DFT results

At the hybrid DFT (HSE06) level, SrMg2(PO4)2 in #147 shows a theoretical minimum direct band gap of 6.68 eV, a theoretical E_gap with SO coupling of 6.67 eV, a theoretical density of 2.90 g cm⁻³ and an energy relative to competing phases of 2 meV/atom. Experimentally, PtS (P42/mmc) has an optical gap of 0.8 eV (300 K, direct) and a density of 10.254 g/cm³ (cooperite, X-ray). At the r2SCANh level, tetragonal platinum monosulfide shows a theoretical minimum direct band gap of 1.57 eV, a theoretical density of 10.16 g cm⁻³ and an energy relative to competing phases of -167 meV/atom. According to hybrid DFT (HSE06), Ag2SiP2 in I-42d has a theoretical minimum direct band gap of 0.70 eV, a theoretical E_gap with SO coupling of 0.70 eV, a theoretical density of 5.52 g cm⁻³ and an energy relative to competing phases of -33 meV/atom. As measured, Zn2TaN3 (alloy, P63mc) has a band gap of 2.4 eV (film, UV-Vis absorption). According to HSE06+D3, the zinc tantalum nitride Zn2TaN3 in #36 has a theoretical minimum direct band gap of 3.64 eV, a theoretical E_gap with SO coupling of 3.55 eV, a theoretical density of 7.93 g cm⁻³ and an energy relative to competing phases of -53 meV/atom. At the hybrid DFT (HSE06) level, Cu2BeSiTe4 in #82 shows a theoretical minimum direct band gap of 1.68 eV. At the hybrid DFT (HSE06) level, ordered GeSe0.75S0.25 in #2 shows a theoretical minimum direct band gap of 1.47 eV. According to hybrid DFT (HSE06), Ra3Co2O7 in P2/c has a theoretical minimum direct band gap of 1.35 eV. According to hybrid DFT (HSE06), Zn2GaO2N in #186 has a theoretical minimum direct band gap of 2.50 eV and a theoretical E_gap with SO coupling of 2.49 eV.